DFT results

ErMn2Si2 [I4/mmm] | DFT-r2SCAN | total magnetic moment per atom: 1.4 μ_B/atom
Sc4CSe2S [Cmmm] | HISS | bulk modulus B0: 105 GPa
Hf2NbGa [P4/mmm], (110) surface, 7.3 Å film | HISS | theoretical electronic band gap: 0.0 eV
CdHgZn2Se4 [Pmm2], V_{Zn}[0], pure-element reservoirs, 32-atom supercell | DFT-PBEsol | E_f: 3.0 eV
As9Se4S2 [P-1] | r²SCAN+D3(BJ) | E_f: 0.0 eV per atom
Zn3As2O6 [P21/c] | DFT-r2SCAN | average volume per atom: 15 Å^3/atom [experiment: volume = 15.22 Å³/atom (120 K, diffraction)]
HfZr3C2N2 [Pmm2], Nb_{Zr} (site 3 of 3), sublattice concentration 1/12 | MACE-MPA-0 (machine-learned potential) | energy of substitution: 0.9 eV
KAg3Te2 [C2/m] | DFT-r2SCAN | cell length a: 17.47 angstrom | lattice parameter b: 4.578 angstrom | lattice constant c: 9.185 angstrom | mass per unit volume: 6.109 g/cc | average nearest-neighbour interatomic distance: 2.916 angstrom | conventional unit-cell parameter β: 113.9 deg [experiment: a = 17.43, b = 4.587, c = 9.044 Å (published crystal structure, on the paper's own axes)]